Computed values

PBE+D3(BJ) gives a 2D form of Na2H6SnO6 [R-3] (2 layers) an ionisation energy of 5.77 eV. r²SCAN+D3(BJ) gives a body-centered tetragonal ZnO(110) slab (9.8 Å film) an ionisation energy of 6.01 eV. In the lab, ZnO (P63mc) shows an ionisation energy of 7.82 eV (photoemission threshold). PBE+D3(BJ) predicts that a 2D form of Sn2PtS2Se4 [Cm] (1 layer) has an ionisation energy of 5.67 eV. DFT (PBEsol) gives a SnO2(0001) slab [P3221] (8.3 Å film) an ionisation energy of 7.42 eV. In experiments on SnO2 (rutile, P42/mnm), the ionisation energy is 8.5 eV. DFT (PBE) gives a vacancy-ordered double perovskite Rb2TiCl6(111) slab [Fm-3m] (11.8 Å film) an ionisation energy of 6.72 eV. r²SCAN+D3(BJ)-ATM gives a neutral O vacancy in a sheet of Tl2O (36-atom cell) an ionisation energy of 3.81 eV. DFT (PBEsol) gives a SiSn(100) slab [Imm2] (8.4 Å film, hydrogen-capped) an ionisation energy of 4.53 eV. DFT (PBEsol) predicts that an InAlSb2(11-20) slab [R3m] (4.5 Å film) has an ionisation energy of 5.03 eV. revPBE predicts that a CuPt-ordered Ga2PAs(11-20) slab (4.0 Å film) has an ionisation energy of 5.38 eV. DFT-LDA gives a sheet of MoAsBr [R3m] (1 layer) (remark: doubtful) an ionisation energy of 6.05 eV. DFT (r2SCAN) predicts that a sheet of Sn3TeSSe4 (remark: doubtful) has an ionisation energy of 5.55 eV. PBEsol+D3(BJ) gives a 2D form of beta-GaSe [P63/mmc] (4 layers) an ionisation energy of 5.17 eV. Measurements on GaSe (P-6m2) find an ionisation energy of 5.4 eV (ultraviolet photoemission in ultrahigh vacuum). DFT (PBE) gives the (101) surface of collapsed tetragonal CaFe2As2 [I4/mmm] (3.7 Å film) (remark: doubtful) an ionisation energy of 4.71 eV. DFT (PBE) gives a neutral Sn vacancy (next to 3 S and 3 Se) in a sheet of HfSn2S4Se2 (27-atom cell) (remark: doubtful) an ionisation energy of 5.98 eV. hybrid DFT (HSE06) gives the (100) surface of PbGeSSe [Pmn21] (6.1 Å film) an ionisation energy of 4.64 eV. PBE0@PBE gives a HfZrO4(010) slab [Pmmn] (5.3 Å film) an ionisation energy of 6.05 eV.